Simulation summary

formula, space group, system, theory, remark, volume per atom [Å3/atom], experiment
hafnium titanium nickel silicide Hf2TiNiSi4, "Pm, No. 6", -, PET-MAD-S 1.6 (machine-learned potential), -, 15.5, -
HfNb4C2N3, "R-3m, No. 166", -, PBE, -, 11.2, -
RuBC, "P-6m2, No. 187", -, PBE, not the ground state, 9.0, -
beryllium, "P4_2/mnm, No. 136", -, PET-OMAD-S (machine-learned potential), -, 7.9, Be (P63/mmc): volume = 8.11 Å³/atom (diffraction)
Heusler Ni2MnSn, "Fm-3m, No. 225", -0.8% biaxial strain in the (111) plane, LDA, -, 12.7, unstrained Ni2MnSn (Fm-3m): volume = 13.91 Å³/atom (diffraction)
intermetallic Fe3Co2Mn, "P-3m1, No. 164", -, PBEsol, -, 11.0, -
silicon carbide, "P-6m2, No. 187", -, PBE, -, 9.2, SiC (R3m): volume = 10.36 Å³/atom (diffraction)
hafnium zinc silicide Hf4ZnSi, "I422, No. 97", -1% uniaxial strain along [110], PBE, -, 19.1, -
ordered NaCl0.8Br0.2, "I4/mmm, No. 139", -, PBEsol, -, 22.8, -
HfMnZn, Ama2, -, PET-OMat-S (machine-learned potential), -, 15.1, -
platinum palladium silicide PtPdSi, "P-43m, No. 215", -, PET-OMat-S (machine-learned potential), -, 15.7, -
Al3As2Sb, I-4m2, -, AM05, -, 25.0, -